Calculations on rock-salt YTe in Fm-3m with DFT-r2SCAN yield a bulk modulus of 66 GPa. In experiments on it, the bulk modulus is 67 GPa (powder, high-pressure energy-dispersive XRD).
With Boltzmann equation in r2SCAN, we obtain for tetragonal La3Ag3Sc4Ge6O24 in I4_122 (temperature: 300) a mean width of the phonons, as a share of their frequency, in r2SCAN at 300 K of 2.6 % and a share of the lattice thermal conductivity that is tunnelling between modes at 300 K by the Boltzmann equation in r2SCAN of 33.94 %.
With DFT-r2SCAN, we obtain for rhombohedral CdSc8Hf3Zr4N16 in R3m a bulk modulus of 230 GPa.
Calculations on the (001) surface of Mo3Bi2 in I4/mmm with DFT-r2SCAN yield a surface energy of 0.1 J/m².
Calculations on orthorhombic ordered W0.5Mo0.5B2 in Pmmn with DFT-r2SCAN yield a magnetic moment of 0.0 μB per atom.
With r2SCAN+rVV10, we obtain for monoclinic copper scandium selenide (Cu9Sc5Se12) in P2 a magnetic moment of 0.0 μB per atom.
With r2SCAN+rVV10, we obtain for LiSbSe2 in Fd-3m a formation energy of -0.7 eV per atom.
With DFT-PBEsol, we obtain for the (01-12) face of trigonal nickel beryllium silicide (Ni2Be3Si) in P-3m1 (spin polarisation off) a work function of 5.0 eV.
With r2SCAN+rVV10, we obtain for InAl3As4 in I-42m a magnetic moment of 0.0 μB per atom.
With r2SCAN+D4, we obtain for rhombohedral platinum telluride (Pt3Te2) in R-3m a volume of 22 Å³ per atom.
Calculations on the (001) surface of LiGaAs4 in P41 with DFT-r2SCAN (remark: may be polar) yield a surface energy of 0.6 J/m².
Calculations on tetragonal AgCuHgGeTe4 (2 1 3) in I-4 with r2SCAN+rVV10 yield a surface energy of 0.5 J/m².
With HSEsol, we obtain for pyrochlore Sn2Ta2O7 a formation energy of -2.3 eV per atom.
Calculations on tetragonal magnesium gallium tin nitride (MgGa2SnN4) in I-42m with PBEsol, with HSE06's band energies yield an acoustic phonons' share of the electrons' resistance, to the nearest 5% of 15 %, a momentum relaxation time of electrons of 190 fs, an electron mobility from full matrix elements, along the best axis of 1800 cm²/(V s), a size of the Seebeck coefficient with 10¹⁸ electrons per cm³, by that model of 240 μV/K, an electrons' density-of-states mass on HSE06's bands of 0.18 mₑ and an electron mobility in the basal plane, where the crystal is tetragonal, trigonal or hexagonal of 1800 cm²/(V s).
With DFT-r2SCAN, we obtain for tetragonal Cs-Ba-Bi compound CsBaBi (0 0 1) in P4/nmm an ionization energy of 2.3 eV.
With DFT-r2SCAN, we obtain for the (1 1 -1) face of monoclinic yttrium zirconium ruthenium nitride (Y4ZrRu2N) in C2/c a surface energy of 1.4 J/m².